Simulation summary

Within LDA, MnPt2Sb in Fm-3m (remark: doubtful: it includes the strain energy of another functional's geometry) is found to have a heat of formation of -0.03 eV/atom.

Na2ScTiO4 in P2/m was studied in optPBE-vdW (remark: doubtful), where its DOS near EF (about ±0.2 eV) equals 0.374 states/eV per atom.

Y2Fe2In in Cmmm was studied in SevenNet-l3i5 (machine-learned potential), where its softest optical mode frequency at q = 0 (negative if unstable) equals 82.16 cm⁻¹.

Within r²SCAN, LaYScAlO6 in R3 (-1.5% uniaxial strain along [11-20]) (remark: doubtful) is found to have an electron band mass of 3.24 m_e.

CoPt in P-3m1 (+0.5% biaxial strain in the (0001) plane) was studied in LAK, where its DOS near EF (about ±0.2 eV) equals 0.688 states/eV per atom, its avg. Fermi velocity vF equals 4.728 10⁵ m/s, its spin polarization near the Fermi level equals -48.32 %, its maximum site-projected spin moment equals 2.154 Bohr magnetons, its strain energy equals 0.856 meV atom⁻¹ and its direction-averaged in-plane stress σip (positive for tension) equals 1.852 GPa. Measurements on unstrained CoPt (CuAuI type, P4/mmm) find an ordered moment of 1.6 μB (for Co, ordered).

NaBaTiBiO6 in F-43m was studied in SevenNet-0+D3(BJ) (machine-learned potential), where its average volume per atom equals 13.6 Å^3/atom.

C24H15F6O8PSe8 in P-1 was studied in r²SCAN+D3(BJ), where its softest optical mode frequency at q = 0 (negative if unstable) equals -920.4 cm⁻¹.

MgCd2Hg2Te5 in Imm2 was studied in GGA-PBEsol, where its heat of formation equals -0.37 eV/atom.

Within DD-r²SCANH, Mn2GeSe4 in I-42m is found to have a calculated direct gap Eg,dir of 2.227 eV and a maximum site-projected spin moment of 4.278 Bohr magnetons.

Within TM, Fe5Ni2 in C2/m is found to have a magnetization M of 2.03 μ_B/atom.

Within PET-OMat-S (machine-learned potential), Mo2RhCo5 in Amm2 is found to have a bulk modulus K of 232 GPa.

MnTaSe3 in P21/m (at 4 GPa) was studied in rVV10, where its average volume per atom equals 19.7 Å^3/atom.

B2AsBi in R3m (+2% uniaxial strain along [11-20]) was studied in M08-HX, where its calculated direct gap Eg,dir equals 2.695 eV.

Pt3Ni2CuAl6 in Cmmm was studied in vdW-DF-C09, where its average volume per atom equals 13.5 Å^3/atom.

Within r²SCAN+D3(BJ), SPF3 in Pnma is found to have an electron band mass of 1.55 m_e.

Within GGA-PBEsol, HgZn3S4 in P-43m (P-43m order) is found to have a calculated band gap of 1.25 eV.

Within PET-OMat-S (machine-learned potential), FeNbF6 in Fm-3m (at 4.5 GPa) is found to have an average volume per atom of 16.1 Å^3/atom. In experiments on FeNbF6 (R-3) at ambient pressure, the volume is 14.92 Å³/atom (diffraction).

Within AM05, HfSn3O8 in C2/m (remark: doubtful: it includes the strain energy of another functional's geometry) is found to have a heat of formation of -2.15 eV/atom.

Within r²SCAN+D3(BJ), silicon tetrafluoride (SiF4) in C2/c (+2% biaxial strain in the (001) plane, other dimensions held) is found to have an electron band mass of 0.64 m_e.

HgBiAsSe in R3m was studied in MN15, where its calculated direct gap Eg,dir equals 1.773 eV.

ZrTiSi2 in Pmm2 (at 3 GPa) was studied in r²SCAN, where its DOS near EF (about ±0.4 eV) equals 0.509 states/eV per atom.

Within PET-OMAD-S (machine-learned potential), FeSbTe in P21/c (+1.5% uniaxial strain along [100]) is found to have a strain energy of 2.397 meV atom⁻¹ and a uniaxial tensile stress (negative in compression) of 2.648 GPa.

NbWS4 in P2/m was studied in optB88-vdW, where its calculated band gap equals 0.00 eV.

Within MACE-MPA-0 (machine-learned potential), KAcCl4 in Fd-3m is found to have an average volume per atom of 32.6 Å^3/atom.